Crystal  Symmetry  Method  Remark  Result  measured
LBO (LiB3O5)  Pna21  r2SCAN  -  frequency of the highest phonon mode 1568 cm⁻¹; ωLO,max at Γ 1568 cm⁻¹; average phonon frequency ⟨ω⟩ 668 cm⁻¹; Debye temperature from the first moment of the phonon density of states 1282 K; width of the widest forbidden frequency range between phonon bands 115 cm⁻¹; ZPE 124.3 meV/atom  -
tetragonal PZT 50/50 (Pb2ZrTiO6)  No. 99  r2SCAN  -  frequency of the highest phonon mode 857 cm⁻¹; ωLO,max at Γ 809 cm⁻¹; average phonon frequency ⟨ω⟩ 293 cm⁻¹; Debye temperature from the first moment of the phonon density of states 561 K; width of the widest forbidden frequency range between phonon bands 22 cm⁻¹; ZPE 54.4 meV/atom  -
tetragonal MnInAlS4  No. 82  r2SCAN  -  frequency of the highest phonon mode 461 cm⁻¹; ωLO,max at Γ 460 cm⁻¹; average phonon frequency ⟨ω⟩ 230 cm⁻¹; Debye temperature from the first moment of the phonon density of states 442 K; width of the widest forbidden frequency range between phonon bands 58 cm⁻¹; ZPE 42.8 meV/atom  -
monoclinic RbNaTiO3  No. 15  r2SCAN  -  frequency of the highest phonon mode 863 cm⁻¹; ωLO,max at Γ 863 cm⁻¹; average phonon frequency ⟨ω⟩ 312 cm⁻¹; Debye temperature from the first moment of the phonon density of states 599 K; width of the widest forbidden frequency range between phonon bands 95 cm⁻¹; ZPE 58.1 meV/atom  -
beta-manganese dioxide  -  r2SCAN+U  -  frequency of the highest phonon mode 813 cm⁻¹; average phonon frequency ⟨ω⟩ 445 cm⁻¹; Debye temperature from the first moment of the phonon density of states 853 K; width of the widest forbidden frequency range between phonon bands 38 cm⁻¹; ZPE 82.7 meV/atom; isochoric specific heat capacity (298 K) 0.589 J g⁻¹ K⁻¹  -
rhombohedral TlSbTeSe  No. 160  r2SCAN+rVV10  may be too low, without LO-TO splitting  frequency of the highest phonon mode 174 cm⁻¹  -
rhombohedral zirconium disulfide (ZrS2)  No. 166  r2SCAN+rVV10  -  frequency of the highest phonon mode 353 cm⁻¹; average phonon frequency ⟨ω⟩ 219 cm⁻¹; Debye temperature from the first moment of the phonon density of states 420 K; width of the widest forbidden frequency range between phonon bands 0 cm⁻¹; ZPE 40.7 meV/atom; isochoric specific heat capacity (298 K) 0.434 J g⁻¹ K⁻¹  -
AcBr3  P63/m  r2SCAN+rVV10  -  frequency of the highest phonon mode 164 cm⁻¹; ωLO,max at Γ 164 cm⁻¹; average phonon frequency ⟨ω⟩ 101 cm⁻¹; Debye temperature from the first moment of the phonon density of states 194 K; width of the widest forbidden frequency range between phonon bands 0 cm⁻¹; ZPE 18.8 meV/atom  -
monoclinic Cu2Al6O5(BO3)4  No. 8  r2SCAN  -  frequency of the highest phonon mode 1420 cm⁻¹; ωLO,max at Γ 1420 cm⁻¹; average phonon frequency ⟨ω⟩ 552 cm⁻¹; Debye temperature from the first moment of the phonon density of states 1059 K; width of the widest forbidden frequency range between phonon bands 207 cm⁻¹; ZPE 102.7 meV/atom  -
Cs3Fe2Br9  P63/mmc  r2SCAN+U+rVV10  -  frequency of the highest phonon mode 254 cm⁻¹; ωLO,max at Γ 253 cm⁻¹; average phonon frequency ⟨ω⟩ 100 cm⁻¹; Debye temperature from the first moment of the phonon density of states 192 K; width of the widest forbidden frequency range between phonon bands 36 cm⁻¹; ZPE 18.6 meV/atom  -
Ca3Te2S  P-3m1  r2SCAN+rVV10  -  frequency of the highest phonon mode 287 cm⁻¹; ωLO,max at Γ 287 cm⁻¹; average phonon frequency ⟨ω⟩ 148 cm⁻¹; Debye temperature from the first moment of the phonon density of states 285 K; width of the widest forbidden frequency range between phonon bands 0 cm⁻¹; ZPE 27.6 meV/atom  -
4H-niobium diselenide  -  r2SCAN+rVV10  -  frequency of the highest phonon mode 309 cm⁻¹; average phonon frequency ⟨ω⟩ 169 cm⁻¹; Debye temperature from the first moment of the phonon density of states 325 K; width of the widest forbidden frequency range between phonon bands 0 cm⁻¹; ZPE 31.5 meV/atom; isochoric specific heat capacity (298 K) 0.281 J g⁻¹ K⁻¹  NbSe2 (layered hexagonal, P63/mmc): Debye temperature = 224 K (single crystal, calorimetric, specific heat)
Li3Sc(BO3)2  P21/c  r2SCAN  -  frequency of the highest phonon mode 1412 cm⁻¹; ωLO,max at Γ 1412 cm⁻¹; average phonon frequency ⟨ω⟩ 517 cm⁻¹; Debye temperature from the first moment of the phonon density of states 991 K; width of the widest forbidden frequency range between phonon bands 238 cm⁻¹; ZPE 96.1 meV/atom  -
Ba3Lu2O7  I4/mmm  r2SCAN  has imaginary modes; may be too low, without LO-TO splitting  frequency of the highest phonon mode 648 cm⁻¹  -
trigonal SrCrAsO6  No. 149  r2SCAN+U  -  frequency of the highest phonon mode 749 cm⁻¹; ωLO,max at Γ 741 cm⁻¹; average phonon frequency ⟨ω⟩ 395 cm⁻¹; Debye temperature from the first moment of the phonon density of states 759 K; width of the widest forbidden frequency range between phonon bands 26 cm⁻¹; ZPE 73.5 meV/atom  -
rhombohedral BiScSe3  No. 160  r2SCAN+rVV10  -  frequency of the highest phonon mode 279 cm⁻¹; ωLO,max at Γ 279 cm⁻¹; average phonon frequency ⟨ω⟩ 134 cm⁻¹; Debye temperature from the first moment of the phonon density of states 257 K; width of the widest forbidden frequency range between phonon bands 0 cm⁻¹; ZPE 24.9 meV/atom  -
CaLa2SnO6  R-3  r2SCAN  -  frequency of the highest phonon mode 659 cm⁻¹; average phonon frequency ⟨ω⟩ 298 cm⁻¹; Debye temperature from the first moment of the phonon density of states 571 K; width of the widest forbidden frequency range between phonon bands 9 cm⁻¹; ZPE 55.3 meV/atom; isochoric specific heat capacity (298 K) 0.383 J g⁻¹ K⁻¹  -
rhombohedral HgMnTe2  No. 160  r2SCAN+rVV10  -  frequency of the highest phonon mode 230 cm⁻¹; average phonon frequency ⟨ω⟩ 98 cm⁻¹; Debye temperature from the first moment of the phonon density of states 188 K; width of the widest forbidden frequency range between phonon bands 77 cm⁻¹; ZPE 18.2 meV/atom; isochoric specific heat capacity (298 K) 0.190 J g⁻¹ K⁻¹  -
rhombohedral CaLaPS  No. 160  r2SCAN+rVV10  -  frequency of the highest phonon mode 324 cm⁻¹; ωLO,max at Γ 324 cm⁻¹; average phonon frequency ⟨ω⟩ 181 cm⁻¹; Debye temperature from the first moment of the phonon density of states 347 K; width of the widest forbidden frequency range between phonon bands 0 cm⁻¹; ZPE 33.6 meV/atom  -
rhombohedral nickel phosphorus trisulfide (NiPS3)  No. 148  r2SCAN+rVV10  -  frequency of the highest phonon mode 593 cm⁻¹; ωLO,max at Γ 593 cm⁻¹; average phonon frequency ⟨ω⟩ 270 cm⁻¹; Debye temperature from the first moment of the phonon density of states 519 K; width of the widest forbidden frequency range between phonon bands 110 cm⁻¹; ZPE 50.3 meV/atom  NiPS3 (layered van der Waals honeycomb, C2/m): Debye temperature = 210 K (single crystal, calorimetric, specific heat)
Fe(BF4)F  C2/c  r2SCAN+U  has imaginary modes  frequency of the highest phonon mode 1147 cm⁻¹; ωLO,max at Γ 1146 cm⁻¹  -
defect chalcopyrite HgAl2Te4  -  r2SCAN+rVV10  -  frequency of the highest phonon mode 346 cm⁻¹; ωLO,max at Γ 338 cm⁻¹; average phonon frequency ⟨ω⟩ 148 cm⁻¹; Debye temperature from the first moment of the phonon density of states 283 K; width of the widest forbidden frequency range between phonon bands 113 cm⁻¹; ZPE 27.5 meV/atom  -
orthorhombic BaRhF5  No. 19  r2SCAN  -  frequency of the highest phonon mode 595 cm⁻¹; average phonon frequency ⟨ω⟩ 270 cm⁻¹; Debye temperature from the first moment of the phonon density of states 517 K; width of the widest forbidden frequency range between phonon bands 80 cm⁻¹; ZPE 50.1 meV/atom; isochoric specific heat capacity (298 K) 0.439 J g⁻¹ K⁻¹  -
trigonal Bi2Sn5S8  No. 164  r2SCAN+rVV10  has imaginary modes; may be too low, without LO-TO splitting  frequency of the highest phonon mode 257 cm⁻¹  -